Q: What does LDA give for a two-dimensional structure of P?
A: The calculated smallest direct gap is 0.649 eV.

Q: What does PET-OMat-S (machine-learned potential) give for intermetallic PtNi2 (space group #10) (ε_biax = +0.5% in the (001) plane)?
A: The energy relative to the unstrained cell is 0.786 meV/atom and the mean in-plane stress, positive in tension is 1.968 GPa.

Task: estimate the PBEsol result for PbSe (lead selenide) (space group #225) (lattice fixed to that of PbS).
Answer: shear modulus (Hill average) 36.26 GPa, Young's modulus (Hill average) 94.79 GPa, elastic constant C11 213.0 GPa, elastic constant C12 16.35 GPa, elastic constant C44 15.76 GPa and Poisson's ratio (Hill average) 0.307
Measurements on unstrained PbSe (Fm-3m) find a shear modulus of 26.2 GPa (isotropic average of measured elastic constants), a Young's modulus of 65.2 GPa (300 K, ultrasonic pulse-echo), a C44 of 15.91 GPa (298 K) and a Poisson's ratio of 0.29 (300 K, from measured sound speeds, ultrasonic pulse-echo). Measurements on unstrained PbSe (rock salt, Fm-3m) find a C11 of 123.7 GPa (298 K) and a C12 of 19.8 GPa (195.8 K).

Task: estimate the r2SCAN result for Pt3IrSi4 (platinum iridium silicide) (space group #8) (uniaxial strain ε = -0.5% along [001]).
Answer: longest distance from Pt to its first shell of neighbours 2.950 Å and mean transverse strain 0.161 %

Task: estimate the PBEsol result for YBiV2O8 (yttrium bismuth vanadium oxide) (space group #119) (ε_biax = -1.5% in the (110) plane).
Answer: energy relative to the unstrained cell 3.365 meV/atom and mean in-plane stress, positive in tension -2.524 GPa

Task: estimate the HSE06 result for Ta3VO10 (space group Pm).
Answer: calculated smallest direct gap 3.078 eV

Task: estimate the LDA result for Cu2PbO2 (space group C2/c) (-2.25% biaxial strain in the (010) plane, other dimensions held).
Answer: calculated smallest direct gap 0.587 eV
When unstrained Cu2PbO2 (C2/c) is measured, the band gap is 1.7 eV (powder, optical measurement).

Task: estimate the PBEsol result for InCuOTe (space group #25) (1 GPa).
Answer: volume 20.1 Å³/atom

Task: estimate the GLLB-SC result for GeSi5N8 (space group Pm) (-1.5% biaxial strain in the (001) plane).
Answer: calculated smallest direct gap 6.332 eV

Q: What does PET-OMAD-S (machine-learned potential) give for SnSi5 (space group P3m1)?
A: The elastic constant C44 is 32.40 GPa, the Poisson's ratio (Hill average) is 0.285, the Vickers hardness (empirical estimate) is 5.720 GPa, the longitudinal speed of sound in a polycrystal is 6.240 km/s, the transverse speed of sound in a polycrystal is 3.421 km/s and the elastic Debye temperature is 404.3 K.

Q: What does WC+SOC give for fluorite-type CuAl2 (space group #225)?
A: The density of states within about 0.2 eV of the Fermi level is 0.284 states/eV per atom and the mean Fermi velocity is 11.28 10⁵ m/s.

Task: estimate the PET-OMat-S (machine-learned potential) result for MAB phase Mo2AlB2 (space group #65).
Answer: shear modulus (Hill average) 149.4 GPa, Young's modulus (Hill average) 373.5 GPa, Poisson's ratio (Hill average) 0.250, longitudinal speed of sound in a polycrystal 7.892 km/s, transverse speed of sound in a polycrystal 4.555 km/s and elastic Debye temperature 675.0 K

Q: What does revTPSS give for intermetallic Ni2Sn (space group #194)?
A: The volume is 13.4 Å³/atom.

Task: estimate the r2SCAN+D3(BJ) result for CdHgS2 (cadmium mercury sulfide) (space group #115).
Answer: shear modulus (Hill average) 15.08 GPa, Young's modulus (Hill average) 41.85 GPa, elastic constant C11 88.94 GPa, elastic constant C12 41.43 GPa and elastic constant C13 56.72 GPa

Task: estimate the PBEsol result for Li2SnWO6 (lithium tin tungsten oxide) (space group #83) (2.5 GPa) (remark: doubtful).
Answer: hole mass (harmonic mean over directions) 1.698 m_e

Task: estimate the PBEsol result for HfZr2GeO8 (space group P2/m).
Answer: density 7.387 g/cm³, mean distance to the nearest neighbour 2.060 Å, lattice constant a 5.938 Å, lattice constant b 3.424 Å, lattice constant c 6.500 Å and β of the conventional cell 107.2 °

Task: estimate the r2SCAN result for MgPbAs2 (magnesium lead arsenide) (space group #156).
Answer: formation energy -0.24 eV/atom

Q: What does r2SCAN give for Ta2MoReS8 (tantalum molybdenum rhenium sulfide) (space group #8) (ε_biax = +2.4% in the (100) plane) (remark: doubtful)?
A: The density of states within about 0.4 eV of the Fermi level is 0.224 states/eV per atom.

Task: estimate the PBEsol result for intermetallic WRuIr2 (space group #25).
Answer: density of states within about 0.2 eV of the Fermi level 0.588 states/eV per atom and mean Fermi velocity 5.008 10⁵ m/s

Q: What does r2SCAN give for GaAl2P2As (space group Imm2) (+1.5% shear strain between [001] and [100])?
A: The energy relative to the unstrained cell is 0.973 meV/atom and the shear stress is 0.983 GPa.

Q: What does rSCAN give for NbWV2S8 (niobium tungsten vanadium sulfide) (space group #187) (spin polarisation off)?
A: The calculated band gap is 0.00 eV.

Q: What does PBE give for TaNbO5 (space group Pmm2) (-1% biaxial strain in the (001) plane)?
A: The hole mass (harmonic mean over directions) is 2.008 m_e, the energy relative to the unstrained cell is 3.109 meV/atom and the mean in-plane stress, positive in tension is -3.629 GPa.

Task: estimate the SevenNet-l3i5 (machine-learned potential) result for Al2Co (space group P-3m1).
Answer: formation energy -0.31 eV/atom

Q: What does PBEsol give for Cs2O (cesium oxide) (space group #58)?
A: The formation energy is -1.01 eV/atom.
Measurements on Cs2O (R-3m) find a formation enthalpy of -82.7 kcal/mol, or -1.2 eV/atom (298 K).

Task: estimate the PBE result for LiAgB2Si2 (space group #164) (4.5 GPa).
Answer: change in volume -5.418 %

Q: What does r2SCAN give for Ta2O5 (tantalum oxide) (space group #59) (remark: doubtful: it includes the strain energy of another functional's geometry)?
A: The formation energy is -3.10 eV/atom.
As measured, Ta2O5 (phase not stated) has a formation enthalpy of -2100 kJ/mol (298 K).

Q: What does PET-MAD-S 1.6 (machine-learned potential) give for Ba2SnTiO6 (barium tin titanium oxide) (space group #123) (ε_biax = -3% in the (001) plane)?
A: The volume is 12.9 Å³/atom.

Task: estimate the PBE result for In2GaNAs2 (space group P3m1) (at 6 GPa).
Answer: density of states within about 0.2 eV of the Fermi level 0.184 states/eV per atom

Task: estimate the PBE result for Nb2VN3 (niobium vanadium nitride) (space group #71).
Answer: density of states within about 0.2 eV of the Fermi level 0.574 states/eV per atom, spin polarisation near the Fermi level 20.22 % and largest spin moment on one atom 0.972 μB

Q: What does r2SCAN+D3(BJ) give for WMoS2Se2 (space group #187) (ε_biax = +0.5% in the (0001) plane)?
A: The calculated smallest direct gap is 0.596 eV.
As measured, WMoS2Se2 (alloy, P63/mmc) has an optical gap of 1.74 eV (nanostructure, UV-Vis absorbance).

Q: What does PBE give for Hf6CN5 (space group #164)?
A: The density of states within about 0.4 eV of the Fermi level is 0.280 states/eV per atom.

Q: What does MACE-MPA-0 (machine-learned potential) give for InGa2AlO6 (space group R3) (+1.5% uniaxial strain along [1-100])?
A: The volume is 10.5 Å³/atom.